Crystal	Symmetry	Case	Method	Remark	Result	experiment
ordered Si₀.₅Ge₀.₅	C2/m, monoclinic	(001) slab, H-terminated 20.1 Å slab	r2SCAN meta-GGA	doubtful: the cell's symmetry or starting geometry may have kept it from a lower structure	theoretical E_g (direct) 1.300 eV	-
lanthanum oxybromide (LaOBr)	-	thin (101)-oriented layer, slab thickness of about 14 Å	GGA-PBEsol	-	theoretical E_g (direct) 3.313 eV	-
Cu₂SrSe₂	P3̄m1, trigonal	(112̄0) slab, t_film = 4.1 Å	HSE06 hybrid DFT	-	theoretical E_g (direct) 2.119 eV	-
calcium metagermanate perovskite	Pnma, orthorhombic	(100) slab, t_film = 8.0 Å	r2SCAN meta-GGA	-	theoretical E_g (direct) 2.495 eV	-
BeGeSb2	I-42d	(110) surface, 8.2 Å film	HSE06 hybrid DFT	-	theoretical E_g (direct) 1.100 eV	-
Pb₃Se₂Te	P3̄m1, trigonal	-	HSE06 hybrid DFT	-	theoretical E_g (direct) 0.923 eV	-
4H-PbI2	P63mc	-	r2SCAN+D3(BJ)	-	theoretical E_g (direct) 2.658 eV	PbI2 (P63mc): band gap = 2.44 eV (nanostructure, 27 nm, band-edge photoluminescence peak wavelength)
AgGaOS	P21/c	-	HSE06 hybrid DFT	-	theoretical E_g (direct) 1.766 eV	-
Ca₂BaBr₆	P3̄1m, trigonal	(112̄0) slab, t_film = 7.4 Å	HSEsol	-	theoretical E_g (direct) 5.503 eV	-
MgAs₂O₆	P3̄1m, trigonal	(112̄0) slab, t_film = 7.2 Å	HSEsol	-	theoretical E_g (direct) 3.826 eV	-
aluminium niobate (AlNbO₄)	C2/c, monoclinic	(010) slab, t_film = 5.0 Å	GGA-PBEsol	-	theoretical E_g (direct) 3.392 eV	-
TaO₂I	Cmcm, orthorhombic	isolated sheet, layer number N = 1	HSE12s	-	theoretical E_g (direct) 1.976 eV; reciprocal of the direction-averaged inverse hole effective mass 0.602 m_e	-